Computed values

In the lab, GeS (Pnma) shows a band gap of 1.59 eV (single crystal, room-temperature absorption).
Q: What does r2SCAN+rVV10 with independent particles and HSE06's gap, where absorption reaches 1 per μm give for orthorhombic GeS (Pnma) (on the r2SCAN+rVV10 structure)?
A: The calculated optical gap E_opt is 2.37 eV.

Task: estimate the G0W0 and the Bethe-Salpeter equation, for the lowest exciton, which may be dark or indirect result for Pb₇O₄(BO₃)Br₃ (C2/c, #15) (structure relaxed at the r²SCAN level).
Answer: calculated optical gap E_opt 3.10 eV

When MgO (Fm-3m) is measured, the band gap is 7.8 eV (rock-salt, approximate).
Q: What does G0W0 and the Bethe-Salpeter equation, for the lowest exciton, which may be dark or indirect give for rocksalt MgO (structure relaxed at the r²SCAN level)?
A: The calculated optical gap E_opt is 7.66 eV.

Task: estimate the r2SCAN+U with independent particles and HSE06's gap, where absorption reaches 1 per μm result for FeO (Fm-3m) (on the r2SCAN+U structure) (remark: by direct transitions alone, 1.04 eV above the indirect gap).
Answer: calculated optical gap E_opt 3.26 eV

Q: What does G0W0 and the Bethe-Salpeter equation, for the lowest exciton, which may be dark or indirect give for Cs₂Hg₃I₈ (Cm, #8) (r2SCAN+rVV10 optimized structure)?
A: The calculated optical gap E_opt is 3.00 eV.

Experiment gives LaRhO3 (Pnma) a band gap of 1.35 eV.
Task: estimate the r2SCAN with independent particles and HSE06's gap, where absorption reaches 1 per μm result for orthorhombic LaRhO₃ (structure relaxed at the r²SCAN level).
Answer: calculated optical gap E_opt 2.34 eV

Measurements on Li2In2GeSe6 (Cc) find a band gap of 2.3 eV (powder).
Task: estimate the G0W0 and the Wannier-Mott model, for the lowest exciton, which may be dark or indirect result for Li₂In₂GeSe₆ (Cc, #9) (r2SCAN+rVV10 optimized structure) (remark: with the binding by the Wannier–Mott model).
Answer: calculated optical gap E_opt 2.62 eV

Experiment gives RbCu2VS4 (Ama2) a band gap of 1.45 eV (optical measurement).
Q: What does r2SCAN with independent particles and HSE06's gap, where absorption reaches 1 per μm give for RbCu2VS4 (Ama2) (on the r2SCAN structure) (remark: by direct transitions alone, 0.12 eV above the indirect gap)?
A: The calculated optical gap E_opt is 2.27 eV.

In experiments on Rh2O3 (R-3c), the optical gap is 1.22 eV (corundum, 298 K, indirect, reflectance).
Q: What does r2SCAN with independent particles and HSE06's gap, where absorption reaches 1 per μm give for corundum-type Rh₂O₃ (structure relaxed at the r²SCAN level) (remark: by direct transitions alone, 0.18 eV above the indirect gap)?
A: The calculated optical gap E_opt is 2.71 eV.

Measurements on Na2ZnGe2S6 (Cc) find a band gap of 3.25 eV.
Q: What does G0W0 and the Bethe-Salpeter equation, for the lowest exciton, which may be dark or indirect give for Na2ZnGe2S6 (Cc) (on the r2SCAN structure)?
A: The calculated optical gap E_opt is 3.78 eV.

When CuI (F-43m) is measured, the band gap is 3.12 eV (γ, zincblende, 0 K, direct).
Task: estimate the r2SCAN with spin-orbit coupling, by independent particles and with the shift to HSE06's gap, where absorption reaches 1 per μm result for γ-CuI (r2SCAN+rVV10 optimized structure).
Answer: calculated optical gap E_opt 2.62 eV

Measurements on Pb5S2I6 (C2/m) find an optical gap of 2.0 eV (single crystal, 298 K, approximate value, reflectance).
Q: What does r2SCAN+rVV10 with independent particles and HSE06's gap, where absorption reaches 1 per μm give for Pb₅S₂I₆ (C2/m, #12) (r2SCAN+rVV10 optimized structure)?
A: The calculated optical gap E_opt is 2.83 eV.

Experiment gives BiSI (Pnma) an optical gap of 1.58 eV (light polarised E perpendicular to c).
Task: estimate the G0W0 and the Wannier-Mott model, for the lowest exciton, which may be dark or indirect result for demicheleite-(I) (BiSI) (r2SCAN+rVV10 optimized structure) (remark: with the binding by the Wannier–Mott model).
Answer: calculated optical gap E_opt 2.63 eV

Measurements on NaH3Se2O6 (P21/c) find an optical gap of 4.95 eV (α, single crystal, 293 K, optical absorption edge).
Task: estimate the r2SCAN with independent particles and HSE06's gap, where absorption reaches 1 per μm result for NaH3Se2O6 (P21/c) (on the r2SCAN structure) (remark: by direct transitions alone, 0.16 eV above the indirect gap).
Answer: calculated optical gap E_opt 5.96 eV

In the lab, Cs2AgF4 (phase not stated) shows an optical gap of 2.2 eV (charge-transfer absorption, optical absorption).
Q: What does r2SCAN with independent particles and HSE06's gap, where absorption reaches 1 per μm give for Cs₂AgF₄ (Cmce, #64) (structure relaxed at the r²SCAN level) (remark: by direct transitions alone, 0.46 eV above the indirect gap)?
A: The calculated optical gap E_opt is 2.88 eV.

In experiments on CdSiAs2 (I-42d), the band gap is 1.6 eV (chalcopyrite, 298 K).
Task: estimate the r2SCAN with spin-orbit coupling, by independent particles and with the shift to HSE06's gap, where absorption reaches 1 per μm result for chalcopyrite CdSiAs₂ (I4̄2d, #122) (structure relaxed at the r²SCAN level).
Answer: calculated optical gap E_opt 1.57 eV